Calculated properties

ceria (CeO2) in Fm-3m, +1% biaxial strain in the (001) plane by HSE -> calculated VBM–CBM gap 3.4 eV [lab value: unstrained CeO2 (fluorite, Fm-3m): band gap = 3.2 eV (single crystal, UV-visible absorption)]
GePb10C in P3m1, No. 156 by GGA-PBEsol -> near-Fermi-level density of states (DOS, window half-width ≈ 0.4 eV) 0.380 states/eV per atom, polycrystalline shear modulus in the Voigt-Reuss-Hill approximation 6.96 GPa, Young's modulus E in the Hill approximation 19.54 GPa, C11 39.19 GPa, C12 29.40 GPa, C13 28.05 GPa
Mg2ScPd in F-43m, No. 216 by rev-vdW-DF2 -> near-Fermi-level density of states (DOS, window half-width ≈ 0.2 eV) 0.784 states/eV per atom, mean magnitude of the group velocity on the Fermi surface 4.007 10⁵ m/s
MoCuAl in Imma, No. 74 by MACE-MPA-0 (machine-learned potential) (remark: without LO-TO splitting) -> ω_max(Γ) 429 cm⁻¹